{"formula": "CoNi3Si8", "sg": "Pm-3m", "case": "neutral Si vacancy, 24-atom cell, from the pure elements", "xc": "SCAN", "remark": "doubtful: it includes the strain energy of another functional's geometry", "formation energy [eV]": 1.70}
{"formula": "Ti3S5Se", "case": "point defect V_Ti^{0} (next to 5 S and 1 Se) in a sheet, 27-atom host supercell, chemical potentials taken from the elemental phases", "xc": "PBEsol", "formation energy [eV]": 5.78}
{"formula": "ordered AlP0.2As0.6Sb0.2", "sg": "Imm2, orthorhombic", "case": "(010) facet, film 4.1 angstroms in thickness", "xc": "r2SCAN", "ionization potential [eV]": 5.27}
{"formula": "KYS2", "sg": "R-3m, rhombohedral", "case": "point defect As_S, 25% As substitution", "xc": "r²SCAN0", "remark": "doubtful", "net spin moment of the cell [μB]": 0.374, "largest spin moment on one atom [μB]": 0.178}
{"formula": "BiSb3Te6", "sg": "Pm", "case": "sheet, 1 layer", "xc": "LDA", "electron affinity [eV]": 4.52}
{"formula": "ordered Na0.5Li1.5CO3", "sg": "C2/m, monoclinic", "xc": "PBEsol", "formation energy [eV per atom]": -1.81}
{"formula": "Ti3VSi2Ge2", "sg": "Pmmm, orthorhombic", "case": "point defect Al_Ge, doped with 12.5% aluminum, biaxially strained by -1.6% in the ordered crystal's own (001) plane", "xc": "LDA", "density of states within about 0.4 eV of the Fermi level [states/eV per atom]": 0.713}
{"formula": "GaBi", "sg": "P4/nmm, tetragonal", "case": "point defect Cd_Ga, 12.5% Cd substitution", "xc": "PBE", "lattice constant a [Å]": 4.751, "lattice constant c [Å]": 4.861, "mean distance from the doped site to its 8 nearest neighbours [Å]": 3.226, "change in volume per atom [%]": -0.508}
{"formula": "TiSnGeSiO8", "sg": "P1, triclinic", "xc": "r2SCAN", "volume [Å³ per atom]": 18.3}
{"formula": "Li4Zn4AsP3", "sg": "P-43m", "xc": "PBE", "remark": "doubtful", "static dielectric constant": 16.9}
{"formula": "PtIn2", "sg": "Fm-3m", "case": "(111) surface, 3.7 Å film", "xc": "PBE", "work function [eV]": 3.83}
{"formula": "GeSiO4", "sg": "P21/c", "case": "(010) surface, 8.7 Å film", "xc": "revPBE+D3", "ionization potential [eV]": 8.07}
{"formula": "MnNiGe", "sg": "P63/mmc, hexagonal", "case": "point defect Al_Ge, doped with 8.33% aluminum, biaxially strained by -2% in the ordered crystal's own (0001) plane", "xc": "PBE", "lattice constant a [Å]": 4.003, "lattice constant c [Å]": 5.315, "mean distance from the doped site to its 3 nearest neighbours [Å]": 2.321, "change in volume per atom [%]": -0.073}
{"formula": "Na2MnTa3O8", "sg": "R3m, rhombohedral", "xc": "PBEsol", "calculated band gap [eV]": 0.00}
{"formula": "Ag3In", "sg": "P-6m2, hexagonal", "case": "(11-20) facet, film 4.6 angstroms in thickness", "xc": "PBE", "remark": "doubtful", "density of states within about 0.2 eV of the Fermi level [states/eV per atom]": 0.482}
{"formula": "ordered GaAs0.5P0.5", "sg": "P-4m2, tetragonal", "case": "point defect P_As^{0}, 32-atom host supercell, chemical potentials taken from the elemental phases", "xc": "PET-OMat-S (machine-learned potential)", "formation energy [eV]": -0.18}
{"formula": "ordered ZnTe0.75S0.25", "sg": "P-43m, cubic", "xc": "PBEsol", "volume [Å³ per atom]": 25.6}
{"formula": "NbPS", "sg": "Immm, orthorhombic", "case": "point defect V_P^{0}, supercell of 30 atoms", "xc": "PBE", "remark": "doubtful", "density of states within about 0.4 eV of the Fermi level [states/eV per atom]": 0.503}
{"formula": "LiOsO3", "sg": "R-3c, rhombohedral", "case": "(11-20) facet, film 10.2 angstroms in thickness", "xc": "MACE-MPA-0 (machine-learned potential)", "surface energy [J/m²]": 1.26}
{"formula": "WSeTe", "sg": "P-3m1, trigonal", "xc": "PBE+D3(BJ)", "lattice constant a [Å]": 3.382, "lattice constant c [Å]": 13.25, "density [g/cm³]": 9.878, "mean distance to the nearest neighbour [Å]": 2.601, "mean spacing of the layers [Å]": 6.625}
{"formula": "SmMn2Si2", "sg": "I4/mmm, tetragonal", "xc": "r2SCAN", "largest spin moment on one atom [μB]": 5.376}
{"formula": "IrSbS", "sg": "Pmn21, orthorhombic", "case": "(100) facet, film 7.7 angstroms in thickness", "xc": "LDA", "mean distance to the nearest neighbour [Å]": 2.341, "distance between the film's outermost nuclei [Å]": 5.920, "shortest distance between two atoms [Å]": 2.195}
{"formula": "SnS2", "sg": "I41/amd, tetragonal", "case": "point defect Al_Sn, 1 out of 8", "xc": "PBE", "lattice constant a [Å]": 7.391, "lattice constant c [Å]": 10.49, "mean distance from the doped site to its 6 nearest neighbours [Å]": 2.463, "change in volume per atom [%]": -2.494}
{"formula": "PtZnGa2Al2", "sg": "R3m", "case": "(010) surface, 8.4 Å film", "xc": "PW91", "work function [eV]": 4.43}
{"formula": "SbBr3", "sg": "R-3", "case": "sheet, 4 layers", "xc": "PBE0@PBE", "calculated smallest direct gap [eV]": 4.134}
{"formula": "MgSc2Ga2", "sg": "P4/mbm, tetragonal", "case": "(100) facet, film 14.5 angstroms in thickness", "xc": "PBEsol", "density of states within about 0.2 eV of the Fermi level [states/eV per atom]": 0.810}
{"formula": "ordered Mg0.5Zn0.5O", "sg": "P-6m2, hexagonal", "case": "(11-20) facet, film 8.8 angstroms in thickness", "xc": "LDA", "electron affinity [eV]": 3.35}
{"formula": "CsScBr3", "sg": "Pm-3m", "xc": "SCAN", "density of states within about 0.4 eV of the Fermi level [states/eV per atom]": 0.578}
{"formula": "millerite (NiS)", "sg": "R3m", "xc": "PBEsol", "lattice constant a [Å]": 9.409, "lattice constant c [Å]": 3.094, "experimental value": "a = 9.589, c = 3.165 Å (millerite, hexagonal setting, crystal structure quoted from earlier work)"}
{"formula": "AlCu2InO4", "sg": "P-3m1", "xc": "MACE-MPA-0 (machine-learned potential)", "formation energy [eV per atom]": -1.64}
{"formula": "TaWCSi", "sg": "P-1", "case": "neutral W-on-Si antisite, under +1.2% of biaxial strain in the (001) plane (on the ordered crystal's own axes), 24-atom cell, from the pure elements", "xc": "PW91", "remark": "doubtful: it includes the strain energy of another functional's geometry", "formation energy [eV]": 2.35}
{"formula": "ordered SrHf0.5Zr0.5O3", "sg": "P21/c, monoclinic", "case": "(001) facet, film 5.9 angstroms in thickness", "xc": "HSE06@PBE", "calculated smallest direct gap [eV]": 4.705}